DFT results

rock-salt SrTe (space group Fm-3m) by PBE0 -> calculated smallest direct gap 4.008 eV [measured: smallest direct gap = 3.6 eV (optical spectroscopy)]
rock-salt RbI, under 2 GPa by HSE06 hybrid DFT -> calculated smallest direct gap 5.345 eV [measured: RbI (Fm-3m) at ambient pressure: band gap = 6.24 eV (from Wannier series limit, n=1 and 2 lines, optical exciton series)]
stishovite (SiO2) by PBE0 -> calculated smallest direct gap 8.019 eV [measured: optical gap = 8.75 eV (single crystal, 290 K, optical absorption threshold)]
In2BP3 (space group I-4m2) by HSE06@PBE -> calculated smallest direct gap 1.057 eV
ScGaN2 (space group P3m1) by HSE06 hybrid DFT -> calculated smallest direct gap 3.614 eV
argutite (GeO2) by DFT (PBEsol) (remark: doubtful) -> calculated smallest direct gap 1.610 eV [measured: band gap = 4.68 eV (rutile)]
LiBGeO4 (space group I-4), (001)-plane biaxial strain: +1.6%, cell clamped out of plane by HSE06@PBE -> calculated smallest direct gap 6.801 eV
ScAgSe2 (space group P-3m1) by B3LYP -> calculated smallest direct gap 2.220 eV
GaP by GW (G0W0@PBEsol) -> calculated smallest direct gap 2.735 eV [measured: smallest direct gap = 2.9 eV (sphalerite)]
ZrPtGe (space group F-43m), under 6 GPa by SCAN -> calculated smallest direct gap 2.190 eV
NaCl-type NaI by GW (G0W0@PBE) -> calculated smallest direct gap 5.845 eV [measured: band gap = 5.9 eV (at an uncertain temperature)]
rock-salt SrS (space group Fm-3m), +0.5% uniaxial strain along [001] by PW91 -> calculated smallest direct gap 2.893 eV [measured: unstrained SrS (NaCl type, Fm-3m): smallest direct gap = 4.83 eV (single crystal, 2 K, direct gap at X point)]
InAl3As4 (space group P-43m) by DFT-LDA -> calculated smallest direct gap 1.163 eV
MgZnSSe (space group Pmm2), (010)-plane biaxial strain: +2.4%, cell clamped out of plane by HSE06@PBE -> calculated smallest direct gap 2.892 eV
w-BN (space group P63mc), at 8 GPa by GW (G0W0@PBE) -> calculated smallest direct gap 10.36 eV [measured: BN (hexagonal (h-BN), P63/mmc): smallest direct gap = 6.45 eV (film, doped, 300 K, photocurrent excitation spectroscopy)]
NaNCO (space group R3m) by PBE0@PBE -> calculated smallest direct gap 6.895 eV
AlCl3 (space group R-3c) by DFT (PBEsol) -> calculated smallest direct gap 3.402 eV
cubic perovskite CsCdF3 by HSE06@PBE -> calculated smallest direct gap 6.699 eV
In3P2As (space group P3m1) by LAK -> calculated smallest direct gap 1.173 eV
B2NP (space group I-42d) by GFN1-xTB (tight binding) -> calculated smallest direct gap 2.902 eV
rock-salt LiCl (space group Fm-3m), at 2.5 GPa by PBE+D3 -> calculated smallest direct gap 6.977 eV [measured: LiCl (Fm-3m) at ambient pressure: band gap = 9.4 eV]
ScInN2 (space group R-3m) by PW91 -> calculated smallest direct gap 2.582 eV
Ca2Si (space group Fm-3m) by HSE06@PBE -> calculated smallest direct gap 1.134 eV [measured: Ca2Si (Pnma): band gap = 0.9 eV (298 K)]
B2AlP2Sb (space group I-4m2) by DFT-LDA -> calculated smallest direct gap 0.145 eV